DFT results

Within PW91, CrTiCN (space group #123) (uniaxially strained by -2% along [100]) (remark: not the ground state) is found to have a magnetization M of 0.50 μB per atom.
When CuAlO2 (P63/mmc) is measured, the volume is 9.99 Å³/atom (diffraction). 2H-CuAlO2 (space group #194) was studied in DFT (PBEsol), where its cell volume per atom equals 9.9 Å^3/atom.
Ba2ZrNbO6 (space group #123) (-4.5% [001] uniaxial strain, lateral dimensions fixed) was studied in revPBE, where its electronic DOS in a window of about ±0.2 eV centered on the Fermi energy equals 0.209 states/eV per atom, its strain energy E_s equals 30.78 meV per atom and its axial stress under uniaxial loading (tensile positive) equals -16.07 GPa.
Within AM05, GeSb2S4 (space group #119) is found to have a cell volume per atom of 22.5 Å^3/atom.
Within DFT (PBEsol), Ti3IrSi4 (space group #6) is found to have a cell volume per atom of 14.1 Å^3/atom.
Within DFT (PBEsol), L10 PtFe (space group P4/mmm) (at 1.5 GPa) is found to have a relative volume variation of -0.666 %.
Within SevenNet-0 (machine-learned potential), C40 WAl2 (remark: doubtful: the cell is unstable against strain in DFT) is found to have a modulus of rigidity (Hill average) of 26.30 GPa, a VRH Young's modulus of 74.57 GPa, a C11 of 208.5 GPa, a C12 of 117.1 GPa, a C13 of 121.6 GPa and a C33 of 224.1 GPa.
cubic LaAlO3 (space group Pm-3m) (+1.5% shear strain between [110] and [001]) was studied in DFT (PBE), where its strain energy E_s equals 1.175 meV per atom and its tangential stress equals 2.252 GPa.
W3TiS5Se3 (space group #156) was studied in optB88-vdW (remark: doubtful: it includes the strain energy of another functional's geometry), where its heat of formation equals -0.94 eV atom⁻¹.
ordered WSe1.25Te0.75 (space group #8) ((100) biaxial strain, ε = +0.8%) was studied in PBE+D3(BJ), where its orientationally averaged effective hole mass (harmonic average) equals 0.957 m_e, its strain energy E_s equals 1.627 meV per atom and its mean in-plane stress σ_∥ (positive = tensile) equals 1.542 GPa.
Experimentally, Li2SrTa2O7 (Cmcm) has an optical gap of 3.9 eV (roughly, at an unstated temperature, by diffuse reflectance, on a powder). Li2SrTa2O7 (space group #139) (uniaxially strained by -1.5% along [001]) was studied in DFT (r2SCAN), where its calculated E_g (direct) equals 3.133 eV.
CdVO3 (space group Cmcm) (started as Cmcm) was studied in DFT (PBEsol), where its highest spin moment of any atom equals 0.965 Bohr magnetons.
ordered HfSn0.5Si0.5O4 (space group #119) ((110) biaxial strain, ε = -3%) was studied in DFT (r2SCAN), where its cell volume per atom equals 11.6 Å^3/atom.
As measured, Mg0.5Zn0.5O (alloy, P63mc) has a band gap of 4.5 eV (film). ordered Mg0.5Zn0.5O (space group #166) (biaxially strained by -4.5% in the (0001) plane, cell otherwise fixed) was studied in DFT (PBEsol), where its calculated E_g (direct) equals 3.451 eV.
MnCdTe2 (space group #164) was studied in DFT (PBE) (remark: doubtful), where its heat of formation equals -0.13 eV atom⁻¹.
WMo2N3 (space group #194) was studied in DFT (PBEsol), where its cell volume per atom equals 9.9 Å^3/atom.